| formula | symmetry | case | functional | calculated smallest direct gap [eV] | measured |
|---|---|---|---|---|---|
| CdSnO₂ | Pm, #6 | keeping the MgSnO₂ lattice | HSE06 | 1.179 | - |
| ordered MoSe₁.₅Te₀.₅ | P3m1, #156 | - | LDA | 1.149 | MoSe1.5Te0.5 (alloy, P63/mmc): optical gap 1.42 eV (1 layer, photoluminescence peak) |
| AlPO₄ | P3₁21, #152 | keeping the AlAsO₄ lattice | HSE06@PBE | 7.306 | - |
| GeSi3O8 | P3 | +2.4% biaxial strain in the (0001) plane | PBEsol | 4.662 | - |
| CdTeMoO6 | P-421m | -1% biaxial strain in the (001) plane | PBE+D3(BJ) | 3.190 | unstrained CdTeMoO6 (tetragonal, P-421m): band gap 3.59 eV |
| BAlP₂ | P4̄m2, #115 | - | r²SCAN+rVV10 | 0.942 | - |
| MgZn2O3 | I-4m2 | - | HSE06 | 3.179 | MgZn2O3 (alloy, P63mc): band gap 3.99 eV (film, optical transmission) |
| ordered BiBr₁.₅I₁.₅ | - | freestanding sheet | PBE | 2.757 | - |
| ordered Ge₀.₅Si₀.₅O₂ | Cmmm, #65 | - | HSE06 | 5.094 | - |
| ordered PbZr₀.₅Ti₀.₅O₃ | Pmm2, #25 | - | HSE06 | 3.595 | - |
| ordered Si₀.₂₅Ge₀.₇₅O₂ | C2, #5 | +2% uniaxial deformation along [010], cell otherwise fixed | GLLB-SC | 6.889 | - |
| ordered As₂Se₁.₅S₁.₅ | - | freestanding sheet, uniaxial strain of +4% parallel to the shortest primitive vector | PBEsol | 2.030 | - |